Simulation summary

## ordered AlTe0.25Se0.25S0.5 [R3m, No. 160], at 2 GPa
r2SCAN+D3(BJ) results
volume: 23.4 Å³ per atom

## CuBiS$_2$ [#122]
r2SCAN meta-GGA results
volume: 24.2 Å³ per atom
observed: CuBiS2 (Pnma): volume = 21.85 Å³/atom (diffraction)

## sodium yttrium oxide [#194]
BEEF-vdW results
volume: 14.4 Å³ per atom
observed: NaYO2 (C2/c): volume = 13.62 Å³/atom (diffraction)

## GdKO$_2$ [#166]
r2SCAN meta-GGA results
volume: 19.6 Å³ per atom

## W$_3$V [#225]
r2SCAN meta-GGA results
volume: 15.2 Å³ per atom

## Ga$_4$AlP$_2$As$_3$ [#160], biaxially strained by +3% in the (0001) plane
HSE06 hybrid DFT results
volume: 23.0 Å³ per atom

## Ga$_3$BP$_4$ [#115], biaxially strained by +0.75% in the (001) plane
DFT (PBEsol) results
volume: 17.9 Å³ per atom

## BeCdSn$_2$As$_4$ [#121]
r2SCAN meta-GGA results
volume: 25.0 Å³ per atom

## PdAgO2 [Pmmm]
DFT (PBEsol) results
volume: 13.4 Å³ per atom

## Ir2CuSn [Fm-3m]
r2SCAN+D3(BJ) results
volume: 14.6 Å³ per atom

## ordered Sc$_{0.75}$Ga$_{0.25}$N [#65], biaxially strained by -1% in the (010) plane
r2SCAN meta-GGA results
volume: 10.9 Å³ per atom

## RbCaSb [#129]
DFT-LDA results
volume: 37.6 Å³ per atom

## Cs$_3$RbAu$_2$P$_2$ [#6]
r2SCAN-L results
volume: 34.1 Å³ per atom

## MgCoGe [#129], biaxially strained by -0.75% in the (001) plane
PET-OMAD-S (machine-learned potential) results
volume: 14.9 Å³ per atom

## BaSbAsO$_6$ [#149], at a pressure of 4 GPa
TM results
volume: 14.2 Å³ per atom

## tungstenite (tungsten disulfide) [#194], at a pressure of 1.5 GPa
r2SCAN+D3(BJ) results
volume: 17.5 Å³ per atom
observed: WS2 (P63/mmc) at ambient pressure: volume = 17.68 Å³/atom (diffraction)